Computed values

hexagonal Cu6 Ir3 Pt1 (space group P6̄m2), external pressure of 6 GPa by DFT-LDA => mean atomic volume 12.2 Å^3/atom
hexagonal CoNiP (space group P6̄2m) by DFT (PBE) => mean atomic volume 10.8 Å^3/atom
monoclinic ordered Hg₀.₇₅Zn₀.₂₅S₀.₅Se₀.₅ (space group Cm) by Stillinger-Weber (force field) => mean atomic volume 25.2 Å^3/atom
tetragonal Bi1 Pb1 Sb1 Te4 (space group I4̄m2), external pressure of 1 GPa by GFN1-xTB (tight binding) => mean atomic volume 30.8 Å^3/atom
orthorhombic Cd1 F3 Ge1 H3 (space group Pmmm) by SevenNet-l3i5 (machine-learned potential) => mean atomic volume 16.1 Å^3/atom
cubic boron arsenide (space group F4̄3m) by GFN1-xTB (tight binding) => mean atomic volume 13.1 Å^3/atom; vs experiment: volume 13.63 Å³/atom (diffraction)
hexagonal S1 Se1 W1 (space group P6̄m2), (0001)-plane biaxial strain: -0.8% by PET-MAD-S 1.6+D3(BJ) (machine-learned potential) => mean atomic volume 19.1 Å^3/atom
orthorhombic Si4 Ti1 W1 (space group Amm2), -3.6% strain applied along the [001] axis by MACE-MPA-0 (machine-learned potential) (remark: doubtful: it relaxed to a cell whose proportions differ from the given one's by over 8%) => mean atomic volume 13.5 Å^3/atom
willemite-II Si3N4 (space group I-43d), at 16 GPa by SevenNet-0 (machine-learned potential) => mean atomic volume 9.2 Å^3/atom; vs experiment: Si3N4 (P63/m) at ambient pressure: volume 10.42 Å³/atom (diffraction)
ilmenite-type calcium stannate by rigid-ion Morse (force field) => mean atomic volume 13.4 Å^3/atom; vs experiment: volume 13.29 Å³/atom (diffraction)
orthorhombic SiC (silicon carbide) (space group Amm2), (001)-plane biaxial strain: +3% by PET-OMAD-S (machine-learned potential) => mean atomic volume 11.3 Å^3/atom; vs experiment: unstrained SiC (R3m): volume 10.34 Å³/atom (diffraction)
orthorhombic ordered MoS₁.₅Se₀.₅ (space group Pmn2₁), (010)-plane biaxial strain: -3% by PBE+D3(BJ) => mean atomic volume 17.0 Å^3/atom